Computed values

barium lanthanum fluoride BaLaF₅ (space group #15) | HSE06 | calculated smallest valence-to-conduction band separation at the same k-point 9.32 eV | calculated energy gap including spin-orbit interaction 9.25 eV
ScIn₇ intermetallic (space group #123) | r2SCAN | V/N 24.6 Å3/atom
nickel(II) pyrovanadate (space group #14) | r2SCAN+U | V/N 11.4 Å3/atom [expt.: volume 11.33 Å³/atom (diffraction)]
LiCaMgSiN₃ (space group #12) | r2SCAN | bulk elastic modulus 110 GPa
Ga₂Si₂O₇ (space group #15) | G0W0@r2SCAN | calculated smallest vertical QP gap minus fundamental QP gap (G₀W₀ without e–h interaction) 0.00 eV
rubidium iridium hydride Rb₃Ir₂H₉ (space group #194) | r2SCAN | E_form -0.39 eV atom⁻¹
tin telluride SnTe₅ (space group #10) | r2SCAN+rVV10 | total magnetic moment per atom 0.00 μB per atom
CaV4O9 (space group P4/n) | HSE06 | calculated smallest valence-to-conduction band separation at the same k-point 4.03 eV | ρ 3.65 g/cm³ | energy relative to competing phases 3 meV per atom
crednerite CuMnO₂ | r2SCAN+U | total magnetic moment per atom 0.00 μB per atom
magnesium vanadium oxide MgV₄O₁₀ (space group #2) | r2SCAN+U | E_form -2.50 eV atom⁻¹
titanium niobium carbide TiNb₂C₃ (space group #15), (101̄) surface | r2SCAN | γ_surf 1.66 J/m2
copper magnesium tin sulfide (space group #121) | r2SCAN | V/N 20.7 Å3/atom
BaTaO3 (space group Pm-3m) | r2SCAN | calculated band gap 0.00 eV
K2Cu(C2O4)2·4H2O (space group P21/c) | HSE06 | calculated smallest valence-to-conduction band separation at the same k-point 4.57 eV
SrMo₂TeO₉ (space group #4) | HSE06 | calculated smallest valence-to-conduction band separation at the same k-point 4.10 eV | calculated energy gap including spin-orbit interaction 4.02 eV
CuNi3O6 (space group P1) | r2SCAN | ρ 5.45 g/cm³ | energy relative to competing phases 22 meV per atom | cohesive energy of the solid 4.44 eV atom⁻¹